crystal & space group & system & experimental value & functional & remark & result \\
\hline
cesium hexafluorobromate(V) (CsBrF$_6$) & R-3, rhombohedral & - & a = 7.799, c = 7.963 Å (diffraction) & DFT (PBEsol) & - & a 7.919 Å; cell parameter along the c axis 7.981 Å; volumetric mass density 3.756 g/cm^3; mean NN distance 2.040 Å \\
Ga$_2$NAs & P3m1, trigonal & - & - & DFT (PBE) & - & a 3.645 Å; cell parameter along the c axis 24.14 Å; volumetric mass density 5.462 g/cm^3; mean NN distance 2.140 Å \\
CdBr2 & - & sheet, +0.75% biaxial strain in its plane & - & PET-OMat-S (machine-learned potential) & without LO-TO splitting & top zone-centre optical mode 164 cm^-1 \\
TaWVP$_3$ & Cm, monoclinic & - & - & PET-OMAD-S (machine-learned potential) & without LO-TO splitting & top zone-centre optical mode 444 cm^-1 \\
TaW2MoS8 & P3m1 & +1.5% uniaxial strain along [1-100] & - & r2SCAN+D3(BJ) & - & a 3.241 Å; cell parameter along the c axis 24.58 Å; volumetric mass density 6.756 g/cm^3; mean NN distance 2.419 Å; shortest S–neighbor distance in the first coordination shell 2.408 Å; maximum distance from S to its first-shell neighbors 2.452 Å \\
HfMoS$_4$ & P-6m2, hexagonal & - & - & PBE+D3(BJ) & doubtful & DOS near E$_F$ (about ±0.2 eV) 0.140 states/eV per atom \\
KNaCoF4 & Fmm2 & - & - & DFT (PBE) & - & total magnetic moment per atom 0.00 μ_B/atom \\
ordered Sn$_{0.0625}$Si$_{0.4375}$Ge$_{0.5}$ & Cm, monoclinic & - & - & MACE-MPA-0 (machine-learned potential) & - & elastic Debye temperature θ$_D$ 352.9 K \\
BaTeSe & Fmmm, orthorhombic & (010) in-plane biaxial strain of +1% & - & DFT (PBEsol) & - & maximum distance from Te to its first-shell neighbors 2.766 Å; strain component in the direction normal to (010) -0.352 % \\
BaTiO$_2$S & P4/mmm, tetragonal & - & - & DFT (PBE) & - & hole effective mass m$_h$* harmonically averaged over directions 0.629 m₀ \\
ScTaCl8 & P2 & - & - & PET-OMat-S+D3(BJ) (machine-learned potential) & - & ΔH$_f$ -1.90 eV atom⁻¹ \\
ordered In$_{0.5}$Al$_{0.5}$N & P3m1, trigonal & (0001) in-plane biaxial strain of +3% & In0.5Al0.5N (alloy, wurtzite, P63mc): optical gap 2.56 eV (film, sputtered on sapphire, degenerate n-type 10^20-10^21 cm-3, Burstein-Moss shifted) & HSE06@PBE & - & calculated direct gap E$_g$,dir 1.791 eV \\
ScTaC$_2$ & R-3m, rhombohedral & - & - & DFT (PBE) & - & average volume per atom 11.7 Å^3/atom \\
ordered InTe$_{0.5}$S$_{0.5}$ & Ima2, orthorhombic & under uniaxial strain of -1% in the [100] direction & - & DFT (r2SCAN) & - & average volume per atom 29.7 Å^3/atom \\
Mg$_2$CdGe$_3$O$_6$ & Cm, monoclinic & P = 6 GPa & - & PET-OMAD-S (machine-learned potential) & - & average volume per atom 12.2 Å^3/atom \\
SbB2N3 & Cmcm & - & - & DFT (LDA) & doubtful: it includes the strain energy of another functional's geometry & ΔH$_f$ -0.35 eV atom⁻¹ \\